Simulation summary

OFR2 gives rock-salt YbS in Fm-3m (remark: without LO-TO splitting) a highest-frequency Γ mode without LO–TO splitting of 237 1/cm. In experiments on YbS (Fm-3m), the zone-centre TO phonon is 195 cm⁻¹ (300 K). r2SCAN gives BaMn2P2 in I4/mmm a speed of sound for longitudinal waves of 4.65 km s⁻¹, a shear-wave speed of 2.75 km s⁻¹ and a TD of 324 K. In the lab, it shows a Debye temperature of 348 K (ThCr2Si2-type tetragonal, single crystal, calorimetric, low-temperature heat capacity). revPBE gives holmium vanadate in I4₁/amd, tetragonal an elastic stiffness coefficient c33 of 284 GPa, an elastic stiffness coefficient c44 of 43.8 GPa and an elastic stiffness coefficient c66 of 20.1 GPa. Experimentally, it has a C33 of 310.5 GPa, a C44 of 48.5 GPa and a C66 of 16.1 GPa. PBE gives hexagonal PtPb a formation energy from the elements of -0.22 eV atom⁻¹. Experiment gives it a formation enthalpy of -69.39 kJ/mol (high-temperature direct synthesis calorimetry).